Simulation summary

CoSe (cobalt(II) selenide) (space group P63/mmc), at 3 GPa by GGA-PBEsol -> cell volume per atom 14 Å³/atom; vs experiment: CoSe (P63/mmc) at ambient pressure: volume 15.12 Å³/atom (diffraction)
LaLu3S4 (space group Pm-3m) by GGA-PBE -> lowest zone-center optical phonon frequency (negative if imaginary) 62.04 1/cm
MnSbO3 (space group C2/c), spins alternating (100) planes by GGA-PBE -> magnetization M 0.0 μB per atom
TiVSi2 (space group Immm) by vdW-DF-cx -> cell volume per atom 14 Å³/atom